GeSi5C2 [Amm2] / HSE / average volume per atom: 15.0 Å^3/atom
V [Pm-3n] / MEAM (force field) / average volume per atom: 14.2 Å^3/atom [measured: V (Im-3m): volume = 13.85 Å³/atom (diffraction)]
InGa7Se6S2 [No. 156], P = 1.5 GPa / r²SCAN+D3(BJ) / average volume per atom: 23.3 Å^3/atom
TiPt4 [I4/m] / EAM (force field) / average volume per atom: 15.4 Å^3/atom
Mg4ZnCdO6 [No. 12] / Hartree-Fock / average volume per atom: 10.0 Å^3/atom
Zn2GeSiN4 [No. 121] / PET-OMat-S (machine-learned potential) / average volume per atom: 11.1 Å^3/atom
tetradymite-type Bi2Te2Se [R-3m] / HSE06+D3(BJ) / average volume per atom: 30.6 Å^3/atom
Al2GaBAs4 [No. 25] / GGA-PBEsol / average volume per atom: 20.4 Å^3/atom
Pt2Cu2AsPS4 [Cm], at 4 GPa / MACE-MPA-0 (machine-learned potential) / average volume per atom: 16.9 Å^3/atom
WPt2Ni [No. 139] / HISS / average volume per atom: 13.7 Å^3/atom
Mg3Zn2O5 [No. 166] / r²SCAN / average volume per atom: 9.5 Å^3/atom
CaZn3O4 [No. 215] / PET-OMAD-S (machine-learned potential) / average volume per atom: 12.9 Å^3/atom
RuPd5 [No. 189], ε_[11-20] = +3%, uniaxial / r²SCAN / average volume per atom: 14.8 Å^3/atom
Y4PAsBi2 [No. 10] / GGA-PBEsol / average volume per atom: 26.3 Å^3/atom
L12 TiAl3 / GGA-PBEsol / average volume per atom: 15.4 Å^3/atom
TaRh2In [No. 225] / r²SCAN / average volume per atom: 16.2 Å^3/atom
TiTa2W5 [No. 139] / GGA-PBEsol / average volume per atom: 16.0 Å^3/atom
LaAgSeTe [No. 166] / HSE / average volume per atom: 29.7 Å^3/atom
LiNbOsSn [F-43m] / N12 / average volume per atom: 15.4 Å^3/atom
Sc2GeTe [R-3m] / r²SCAN / average volume per atom: 23.4 Å^3/atom
K2BaCdBiSb [No. 24] / vdW-DF3-opt1 / average volume per atom: 38.4 Å^3/atom
HfB [No. 63] / DFT-LDA / average volume per atom: 12.4 Å^3/atom
SrLiAs [No. 194] / r²SCAN+rVV10 / average volume per atom: 23.6 Å^3/atom [measured: SrLiAs (Pnma): volume = 23.13 Å³/atom (295 K, diffraction)]
Sc3HfCu2 [No. 123] / r²SCAN / average volume per atom: 19.0 Å^3/atom